{"formula": "GaIn3N4", "sg": "P3m1, no. 156", "case": "lead at the gallium position, 1 of 4 replaced", "xc": "PBEsol", "remark": "doubtful", "ΔE_sub [eV]": 2.3}
{"formula": "Sr2ZrTiO6", "sg": "I4/m", "xc": "LDA", "E_f [eV/atom]": -3.6}
{"formula": "rock-salt ZnO", "sg": "Fm-3m", "xc": "r2SCAN", "volume per atom [A^3/atom]": 10, "lab value": "ZnO (P63mc): volume = 11.90 Å³/atom (293 K, diffraction)"}
{"formula": "GeO2", "sg": "I41/amd", "case": "(001) surface, 9.1 Å film", "xc": "PBE+D3", "work function [eV]": 6.9, "lab value": "GeO2 (rutile, P42/mnm): work function = 5.5 eV"}